{"formula": "NaFe3O5", "sg": "Pnnm", "xc": "r2SCAN+U", "site magnetic moment (max.) [Bohr magnetons]": 3.94, "saturation magnetic polarisation Js [T]": 0.00, "energy of the lowest non-ferromagnetic order relative to the ferromagnetic state [meV per magnetic atom]": -188}
{"formula": "MnSn2I6", "sg": "C2/m, monoclinic", "xc": "optB88-vdW", "site magnetic moment (max.) [Bohr magnetons]": 4.39, "saturation magnetic polarisation Js [T]": 0.00, "energy of the lowest non-ferromagnetic order relative to the ferromagnetic state [meV per magnetic atom]": -11}
{"formula": "LaNi4Rh", "sg": "Cmmm, orthorhombic", "xc": "r2SCAN", "site magnetic moment (max.) [Bohr magnetons]": 0.62, "saturation magnetic polarisation Js [T]": 0.29, "absolute spin polarisation at the Fermi level [%]": 51, "energy of the lowest non-ferromagnetic order relative to the ferromagnetic state [meV per magnetic atom]": 7}
{"formula": "Mg2Nb2VO8", "sg": "C2/c, monoclinic", "xc": "r2SCAN", "site magnetic moment (max.) [Bohr magnetons]": 2.05, "saturation magnetic polarisation Js [T]": 0.00, "energy of the lowest non-ferromagnetic order relative to the ferromagnetic state [meV per magnetic atom]": -50}
{"formula": "CeCu2Zn3", "sg": "P6/mmm", "xc": "r2SCAN", "site magnetic moment (max.) [Bohr magnetons]": 0.89, "saturation magnetic polarisation Js [T]": 0.00, "absolute spin polarisation at the Fermi level [%]": 0.00, "energy of the lowest non-ferromagnetic order relative to the ferromagnetic state [meV per magnetic atom]": -5}
{"formula": "Cs2TaNiSe4", "sg": "C2/c, monoclinic", "xc": "r2SCAN+rVV10", "remark": "the magnetic order is undecided", "site magnetic moment (max.) [Bohr magnetons]": 0.86, "saturation magnetic polarisation Js [T]": 0.04, "energy of the lowest non-ferromagnetic order relative to the ferromagnetic state [meV per magnetic atom]": 0.0}
{"formula": "NdTiGe", "sg": "P4/nmm", "xc": "r2SCAN", "remark": "4f moments left out; the magnetic order is undecided", "site magnetic moment (max.) [Bohr magnetons]": 0.79, "saturation magnetic polarisation Js [T]": 0.28, "absolute spin polarisation at the Fermi level [%]": 21, "energy of the lowest non-ferromagnetic order relative to the ferromagnetic state [meV per magnetic atom]": 0.0, "measured": "ordered moment 2.6 μB (for Nd, 2 K, neutron powder diffraction)"}
{"formula": "Rb2MnF6", "sg": "P63mc", "xc": "r2SCAN+U", "remark": "the magnetic order is undecided", "site magnetic moment (max.) [Bohr magnetons]": 2.50, "saturation magnetic polarisation Js [T]": 0.24, "energy of the lowest non-ferromagnetic order relative to the ferromagnetic state [meV per magnetic atom]": 0.0}
{"formula": "BaGd2MgO5", "sg": "P4/mbm, tetragonal", "xc": "r2SCAN", "site magnetic moment (max.) [Bohr magnetons]": 6.85, "saturation magnetic polarisation Js [T]": 0.00, "energy of the lowest non-ferromagnetic order relative to the ferromagnetic state [meV per magnetic atom]": -3}
{"formula": "Ba4CaCuSi8B4O28", "sg": "Fmm2", "xc": "r2SCAN", "remark": "the magnetic order is undecided", "site magnetic moment (max.) [Bohr magnetons]": 0.71, "saturation magnetic polarisation Js [T]": 0.02, "energy of the lowest non-ferromagnetic order relative to the ferromagnetic state [meV per magnetic atom]": 0.0}
{"formula": "YFe2Al", "sg": "R-3m, rhombohedral", "xc": "r2SCAN", "site magnetic moment (max.) [Bohr magnetons]": 2.50, "saturation magnetic polarisation Js [T]": 0.00, "absolute spin polarisation at the Fermi level [%]": 0.00, "energy of the lowest non-ferromagnetic order relative to the ferromagnetic state [meV per magnetic atom]": -32}
{"formula": "Bi7SnRu16O48", "sg": "Cm, monoclinic", "xc": "r2SCAN", "remark": "the magnetic order is undecided", "site magnetic moment (max.) [Bohr magnetons]": 1.33, "saturation magnetic polarisation Js [T]": 0.12, "energy of the lowest non-ferromagnetic order relative to the ferromagnetic state [meV per magnetic atom]": -44}